First-principles data

compound, symmetry, system, functional, remark, result, measured
Ca2NCl (calcium nitride chloride), P-3m1, "O_N, 1-in-9 replacement", LDA, doubtful, net spin moment of the cell 0.002 μB; largest spin moment on one atom 0.000 μB, -
Si6GeC5, P31m, "neutral C_Si (site 1 of 3), 36-site supercell", HSE06@PBE, -, theoretical widest gap near the Fermi level 1.611 eV; theoretical gap between filled and empty levels 1.611 eV, -
Ni3Fe2 (100), C2/m, 3.6 Å thick layer, PBEsol, -, surface energy 2.61 J/m², -
MoNbS4, P-6m2, "neutral V_Mo, 24-site supercell", r2SCAN+rVV10, -, density of states within about 0.4 eV of the Fermi level 0.677 states/eV per atom, -
Pt3Te2, I4/mmm, "two-dimensional (2D) nanosheet, layer count 3", PBE+D3(BJ), -, cleavage energy 0.80 J/m², -
hexagonal-diamond germanium (10-10), P63/mmc, 6.9 Å film with H-terminated surfaces, PBEsol, -, ionization potential 4.41 eV, -
Ti2HfN3, P-3m1, -, PBEsol, -, lattice constant a 3.059 Å; lattice constant c 7.423 Å; density 8.733 g/cm³; mean distance to the nearest neighbour 2.143 Å; shortest distance between two atoms 2.118 Å, -
half-Heusler PtMnSb (110), -, 6.6 Å thick layer, r2SCAN+rVV10, -, work function 4.70 eV, -
ordered Ga0.25Al0.75N, Pmc21, "Zn_Al (site 1 of 3), 1-in-12 replacement", PBEsol0, -, theoretical widest gap near the Fermi level 3.535 eV; theoretical gap between filled and empty levels 0.000 eV; net spin moment of the cell 1 μB; largest spin moment on one atom 0.288 μB, "Ga0.25Al0.75N (alloy, P63mc): band gap 5.2 eV (film, doped, 295 K, photoluminescence)"
TaVN2, P-6m2, "(11-20) surface, 7.2 Å film", PBEsol, -, work function 4.00 eV, -
ScTaO4, C2/c, -, SevenNet-0 (machine-learned potential), -, formation energy -3.18 eV per atom, -
SrLaCuBO5, P4bm, -, PBEsol, -, volume 12.2 Å³ per atom, -
PtSnS2Se2, C2/m, "two-dimensional (2D) nanosheet, 1-layer slab", PBE+D3(BJ), -, formation energy -0.35 eV per atom, -
MoWGeSi3, P4mm, "neutral V_Si (next to 1 Ge, 1 Mo, 4 Si and 4 W), 24-atom simulation cell, with respect to the elemental phases", PBE, doubtful: it includes the strain energy of another functional's geometry, formation energy 2.53 eV, -
VGeSn, Fdd2, -, PBEsol, -, lattice constant a 5.148 Å; lattice constant b 8.992 Å; lattice constant c 8.722 Å; density 7.972 g/cm³; mean distance to the nearest neighbour 2.665 Å; shortest distance between two atoms 2.647 Å, -
delta-Pd2Al3, P-3m1, "(0001) surface, 5.2 Å film", LDA, -, density of states within about 0.2 eV of the Fermi level 0.362 states/eV per atom, -
MnFeAlGaF10, Cm, -, PBE, -, density 3.634 g/cm³; mean distance to the nearest neighbour 1.876 Å; lattice constant a 9.958 Å; lattice constant b 3.713 Å; lattice constant c 9.987 Å; β of the conventional cell 100.4 °, -
L12 Ni3Fe, Pm-3m, "(111) surface, 6.1 Å film", PBEsol, -, work function 5.01 eV, -
HgZnCd4Mg2Te8, Imm2, -, LDA, doubtful: it includes the strain energy of another functional's geometry, formation energy -0.42 eV per atom, -
InGaSe2, Cm, "sheet, 1 layer", HSE06@PBE, -, theoretical band gap 2.41 eV, -
PbSiGe2 (11-20), P3m1, 8.5 Å thick layer, PBE, -, density of states within about 0.2 eV of the Fermi level 0.357 states/eV per atom, -
NiAl (nickel monoaluminide), R-3m, "(11-20) surface plane, 4.1 Å thick layer", PBEsol, -, surface energy 2.02 J/m², -
NbTaAsP, Imm2, "neutral V_Nb, 36-atom simulation cell, with respect to the elemental phases", PBEsol, -, formation energy 4.34 eV, -
In (indium), -, "(001)-oriented film, thickness ≈ 12 Å, Fe substituted for the outermost In", PBE, -, theoretical band gap 0.00 eV, -
TiTaS2Se2, C2/m, "two-dimensional (2D) nanosheet, layer count 2", PBE+D3(BJ), -, cleavage energy 0.58 J/m², -
orthorhombic CuS, Cmcm, "(001) surface, 21.9 Å film", PBE, -, surface energy 0.55 J/m², -
rhombohedral antimony selenide, R-3m, "neutral H_i, supercell of 35 atoms, under selenium-rich conditions", PET-OMAD-S+D3(BJ) (machine-learned potential), -, formation energy 0.62 eV, -
Bi2Cd2O4BrCl, Pm, -, r2SCAN+D3(BJ)-ATM, -, volume 19.4 Å³ per atom, -
ordered NiGe0.5Si0.5, Pmc21, -, r2SCAN, -, formation energy -0.35 eV per atom, -
ZrN, P63/mmc, "(10-10) surface, 8.2 Å film", PBE, -, work function 3.90 eV, ZrN (Fm-3m): work function 3.9 eV
HfGeO4, P21/c, -, MACE-MPA-0+D3(BJ) (machine-learned potential), -, elastic Debye temperature 531.8 K, -
PtHfSi2, Pmn21, -, WC, -, density of states within about 0.2 eV of the Fermi level 0.301 states/eV per atom, -